First-principles data

When Ca2PI in No. 166 (under 4 GPa pressure) is calculated with DFT (PBEsol), the volume is 26.1 Å³/atom. Experiment gives Ca2PI (R-3m) at ambient pressure a volume of 29.75 Å³/atom (diffraction).
When α-quartz SiO2 in P3121 (+1% biaxial strain in the (0001) plane) is calculated with PET-OMat-S+D3(BJ) (machine-learned potential), the volume is 12.9 Å³/atom. Experimentally, unstrained SiO2 (P3121) has a volume of 12.62 Å³/atom (diffraction).
We ran r2SCAN meta-GGA on aluminum arsenide (under 4 GPa pressure) and found that its volume is 21.8 Å³/atom. In the lab, AlAs (F-43m) at ambient pressure shows a volume of 22.67 Å³/atom (diffraction).
When SrIr2 in Fd-3m is calculated with DFT (PBE), the volume is 19.4 Å³/atom.
When 4H-zinc sulphide (input structure in space group P63mc) is calculated with DFT (PBEsol), the volume is 19.2 Å³/atom. Experimentally, it has a volume of 19.81 Å³/atom (4-layer polytype, diffraction).
We ran DFT (PBE) on Ga2NP in No. 160 and found that its volume is 16.5 Å³/atom.
We ran PET-OMAD-S (machine-learned potential) on AlB2N3 in Cmc21 and found that its volume is 7.2 Å³/atom.
We ran DFT (PBE) on delta-hafnium nitride (-1.2% (110) biaxial strain) and found that its volume is 11.4 Å³/atom. Measurements on unstrained HfN (Fm-3m) find a volume of 11.53 Å³/atom (diffraction).
When cubic nickel diphosphide in No. 205 is calculated with DFT (PBEsol), the volume is 13.1 Å³/atom. Experiment gives NiP2 (C2/c) a volume of 14.59 Å³/atom (diffraction).
We ran Stillinger-Weber (force field) on zinc-blende ZnSe in F-43m (at 1.5 GPa) and found that its volume is 22.2 Å³/atom. Measurements on ZnSe (F-43m) at ambient pressure find a volume of 22.55 Å³/atom (diffraction).
When parascandolaite (potassium magnesium fluoride) is calculated with DFT (PBEsol), the volume is 12.7 Å³/atom. In the lab, it shows a volume of 12.67 Å³/atom (diffraction).
When Mg3BiSb in No. 12 is calculated with PET-OMAD-S (machine-learned potential), the volume is 26.6 Å³/atom.